DFT-PBEsol gives Y$_{3}$Ni$_{4}$Si$_{4}$ (space group Immm, orthorhombic) a mean density of states in a window of roughly ±0.4 eV centred on E$_{F}$ of 0.601 states/eV per atom, a G$_{H}$ of 86.22 GPa, a Young's modulus (Voigt–Reuss–Hill average) of 213.2 GPa, a Poisson's ratio ν$_{H}$ in the Hill approximation of 0.236, a longitudinal wave velocity of the polycrystalline aggregate of 6.465 km/s and a polycrystalline shear wave velocity of 3.800 km/s.

DFT-r2SCAN gives Y$_{6}$In$_{3}$O$_{2}$ (space group I4/mmm, tetragonal) (under biaxial strain of +1.6% in the (001) plane) a mean density of states in a window of roughly ±0.4 eV centred on E$_{F}$ of 0.458 states/eV per atom, an elastic strain energy of 4.459 meV atom⁻¹ and an average in-plane stress (σ$_{xx}$ + σ$_{yy}$)/2 (tensile > 0) of 1.886 GPa.

DFT (LDA) gives C$_{14}$H$_{8}$AuP$_{6}$O$_{2}$ (space group P$\bar{1}$, triclinic) (at 3 GPa) a mean density of states in a window of roughly ±0.4 eV centred on E$_{F}$ of 0.094 states/eV per atom.

DFT (LDA) predicts that HfVSe$_{3}$Te (space group Pm, monoclinic) (ferromagnetically ordered) has a mean density of states in a window of roughly ±0.4 eV centred on E$_{F}$ of 0.586 states/eV per atom, a spin polarization near E$_{F}$ of 50.65 % and a maximum spin magnetic moment on a single atom of 1.176 Bohr magnetons.

GAM predicts that HgZnSn$_{2}$Sb$_{4}$ (space group Aem2, orthorhombic) has a mean density of states in a window of roughly ±0.4 eV centred on E$_{F}$ of 0.129 states/eV per atom.

DFT (LDA) predicts that Cu3AsS4 (space group Fmm2) has a mean density of states in a window of roughly ±0.4 eV centred on E$_{F}$ of 0.223 states/eV per atom.

DFT-PBEsol gives Ca$_{7}$Bi$_{3}$O$_{2}$ (space group I4/mmm, tetragonal) (+2.4% (001) biaxial strain, out-of-plane dimension fixed) a mean density of states in a window of roughly ±0.4 eV centred on E$_{F}$ of 0.464 states/eV per atom, an elastic strain energy of 10.09 meV atom⁻¹ and an average in-plane stress (σ$_{xx}$ + σ$_{yy}$)/2 (tensile > 0) of 2.567 GPa.

DFT-HSE06 gives Ca$_{2}$CoPt$_{3}$ (space group C2/m, monoclinic) a mean density of states in a window of roughly ±0.4 eV centred on E$_{F}$ of 0.382 states/eV per atom and a maximum spin magnetic moment on a single atom of 2.074 Bohr magnetons.

DFT-HSE06 predicts that NbMoCo (space group Cm) (at 2.5 GPa) has a mean density of states in a window of roughly ±0.4 eV centred on E$_{F}$ of 0.621 states/eV per atom.

DFT-PBEsol predicts that ZnTi2O4 (space group Fd-3m) (+2% biaxial strain in the (111) plane, other dimensions held) has a mean density of states in a window of roughly ±0.4 eV centred on E$_{F}$ of 0.587 states/eV per atom, an elastic strain energy of 10.18 meV atom⁻¹ and an average in-plane stress (σ$_{xx}$ + σ$_{yy}$)/2 (tensile > 0) of 7.766 GPa.

r²SCAN+rVV10+SOC predicts that ZrGa12 (space group Fm-3m) has a mean density of states in a window of roughly ±0.4 eV centred on E$_{F}$ of 0.390 states/eV per atom.

optB88-vdW predicts that Ti2TaNbCo4Al4 (space group Cm) has a mean density of states in a window of roughly ±0.4 eV centred on E$_{F}$ of 0.689 states/eV per atom.

DFT-PBEsol predicts that CrCo (space group Pm$\bar{3}$m, cubic) (remark: doubtful) has a mean density of states in a window of roughly ±0.4 eV centred on E$_{F}$ of 0.980 states/eV per atom, a spin polarization near E$_{F}$ of 55.18 %, a G$_{H}$ of 116.4 GPa, a Young's modulus (Voigt–Reuss–Hill average) of 301.2 GPa, a maximum spin magnetic moment on a single atom of 1.622 Bohr magnetons and a Poisson's ratio ν$_{H}$ in the Hill approximation of 0.293.

DFT-PBEsol gives Nb$_{3}$Si$_{5}$C$_{8}$ (space group P3m1, trigonal) (under uniaxial strain of +2.4% in the [1$\bar{1}$00] direction) a mean density of states in a window of roughly ±0.4 eV centred on E$_{F}$ of 0.343 states/eV per atom, an elastic strain energy of 6.685 meV atom⁻¹ and a uniaxial tensile stress (negative in compression) of 7.963 GPa.

DFT-PBEsol gives Ag$_{2}$Ga$_{2}$STe$_{3}$ (space group Pm, monoclinic) (ordered, space group P1, 50% unlike pairs) a mean density of states in a window of roughly ±0.4 eV centred on E$_{F}$ of 0.260 states/eV per atom and a relative energy vs. C2 ordering of 95.09 meV atom⁻¹.

DFT-r2SCAN predicts that Cr$_{3}$PtN (space group P$\bar{4}$m2, tetragonal) has a mean density of states in a window of roughly ±0.4 eV centred on E$_{F}$ of 0.676 states/eV per atom and a maximum spin magnetic moment on a single atom of 2.637 Bohr magnetons.

optB88-vdW gives Mg$_{4}$Hf$_{4}$Cu$_{3}$AgCd$_{4}$ (space group P$\bar{4}$3m, cubic) (remark: doubtful) a mean density of states in a window of roughly ±0.4 eV centred on E$_{F}$ of 0.397 states/eV per atom.

optB88-vdW gives Cr4CP3 (space group C2) (at 4 GPa) a mean density of states in a window of roughly ±0.4 eV centred on E$_{F}$ of 0.656 states/eV per atom.

DFT-r2SCAN gives Ti4Co3 (space group R-3) a mean density of states in a window of roughly ±0.4 eV centred on E$_{F}$ of 0.801 states/eV per atom, a spin polarization near E$_{F}$ of 35.89 % and a maximum spin magnetic moment on a single atom of 1.326 Bohr magnetons.

DFT-r2SCAN predicts that Pt$_{5}$Ga$_{3}$ (space group Pbam, orthorhombic) (under uniaxial strain of -2% in the [001] direction) has a mean density of states in a window of roughly ±0.4 eV centred on E$_{F}$ of 0.269 states/eV per atom, an elastic strain energy of 2.424 meV atom⁻¹ and a uniaxial tensile stress (negative in compression) of -2.509 GPa.

DFT-PBEsol gives BaCrS$_{2}$O$_{8}$ (space group R$\bar{3}$, rhombohedral) a mean density of states in a window of roughly ±0.4 eV centred on E$_{F}$ of 0.232 states/eV per atom, a spin polarization near E$_{F}$ of 100 % and a maximum spin magnetic moment on a single atom of 3.631 Bohr magnetons.

DFT-HSE06 gives YMnC2 (space group Cmcm) (spins up-up-down-down) a mean density of states in a window of roughly ±0.4 eV centred on E$_{F}$ of 0.198 states/eV per atom and a maximum spin magnetic moment on a single atom of 2.227 Bohr magnetons.

DFT-r2SCAN predicts that FeBi$_{2}$O$_{6}$ (space group Pnnm, orthorhombic) has a mean density of states in a window of roughly ±0.4 eV centred on E$_{F}$ of 0.267 states/eV per atom, a spin polarization near E$_{F}$ of 2.59 % and a maximum spin magnetic moment on a single atom of 2.275 Bohr magnetons.

DFT-PBEsol gives Ag$_{2}$CuSbSe$_{4}$ (space group Amm2, orthorhombic) a mean density of states in a window of roughly ±0.4 eV centred on E$_{F}$ of 0.522 states/eV per atom and a relative energy vs. I$\bar{4}$2m ordering of 20.58 meV atom⁻¹.

DFT-HSE06 gives Fe$_{3}$Mn$_{2}$Pt$_{4}$Au$_{3}$ (space group P2/m, monoclinic) a mean density of states in a window of roughly ±0.4 eV centred on E$_{F}$ of 0.243 states/eV per atom, a spin polarization near E$_{F}$ of -25.94 % and a maximum spin magnetic moment on a single atom of 4.291 Bohr magnetons.

TM gives Sr3Sc2ZrO9 (space group P-3m1) a mean density of states in a window of roughly ±0.4 eV centred on E$_{F}$ of 0.727 states/eV per atom.

DFT-r2SCAN gives Pb$_{5}$Si$_{4}$C$_{3}$ (space group Pm, monoclinic) (at 1 GPa) a mean density of states in a window of roughly ±0.4 eV centred on E$_{F}$ of 0.241 states/eV per atom.

DFT-PBEsol gives Pt$_{5}$Cu$_{2}$Al$_{7}$ (space group Cmmm, orthorhombic) (under biaxial strain of -0.8% in the (001) plane) a mean density of states in a window of roughly ±0.4 eV centred on E$_{F}$ of 0.242 states/eV per atom and an average in-plane stress (σ$_{xx}$ + σ$_{yy}$)/2 (tensile > 0) of -1.533 GPa.

MS-PBEl predicts that Sr4In2C (space group I41/amd) has a mean density of states in a window of roughly ±0.4 eV centred on E$_{F}$ of 0.895 states/eV per atom.

As measured, unstrained URh2Si2 (I4/mmm) has an ordered moment of 1.96 μB (powder, for U, 4.2 K, neutron diffraction). PBEsol+SOC gives tetragonal URh2Si2 (space group I4/mmm, #139) (under biaxial strain of +2.4% in the (110) plane) a mean density of states in a window of roughly ±0.4 eV centred on E$_{F}$ of 1.355 states/eV per atom, a maximum spin magnetic moment on a single atom of 1.393 Bohr magnetons and a maximum absolute site-resolved orbital moment m$_{orb}$ of 1.975 Bohr magnetons.

DFT-r2SCAN predicts that Sr$_{2}$Mg$_{2}$SiGe (space group P2$_{1}$/m, monoclinic) has a mean density of states in a window of roughly ±0.4 eV centred on E$_{F}$ of 0.083 states/eV per atom.

DFT-r2SCAN predicts that IrCo$_{6}$Ti$_{5}$ (space group Cmmm, orthorhombic) (fixed IrCo$_{6}$Ni$_{5}$ cell) has a mean density of states in a window of roughly ±0.4 eV centred on E$_{F}$ of 1.031 states/eV per atom.